formula	space group	system	functional	cell volume per atom [Å^3/atom]	experiment
hcp Ti	-	-	spline MEAM (force field)	17.4	volume 17.66 Å³/atom (diffraction)
Al	Fm-3m	+1.5% biaxial strain in the (001) plane	EAM (force field)	16.8	unstrained Al (Fm-3m): volume 16.41 Å³/atom (diffraction)
SrAl4	I4/mmm, No. 139	-	WC	21.9	-
PtAg	P4/mmm, No. 123	-	DFT-LDA	15.4	-
NiRhAl	P3m1	-	DFT (PBE)	13.1	-
ordered Ga0.5Al0.5P	P3m1, No. 156	-2% isotropic strain within the (0001) plane	rev-vdW-DF2	20.0	-
AgZn2	I4/mcm, No. 140	-	r2SCAN meta-GGA	16.8	-
wurtzite InP	P6_3mc, No. 186	-	DFT-LDA	24.9	InP (F-43m): volume 25.41 Å³/atom (diffraction)
defect chalcopyrite CdIn2Te4	I-4, No. 82	-	PET-OMAD-S (machine-learned potential)	34.4	volume 34.10 Å³/atom (diffraction)
nickeline (NiAs)	P6_3/mmc, No. 194	-1% isotropic strain within the (0001) plane	DFT-LDA	13.4	unstrained NiAs (P63/mmc): volume 14.07 Å³/atom (diffraction)
CuAu-ordered In0.5Ga0.5Sb	-	-	DFT-LDA	30.3	-
L12 Ni3Si	-	+1.6% [111] uniaxial strain	GFN1-xTB (tight binding)	12.7	-
TaV	Pm-3m	-	DFT-LDA	14.8	-
WHfC2	P-6m2	-	PET-MAD-S 1.6 (machine-learned potential)	13.2	-
WC-type NbN	-	-	PET-OMat-S (machine-learned potential)	11.1	volume 10.44 Å³/atom (diffraction)
rock-salt TiN	Fm-3m	at 4.5 GPa	MEAM (force field)	9.4	TiN (Fm-3m) at ambient pressure: volume 9.49 Å³/atom (diffraction)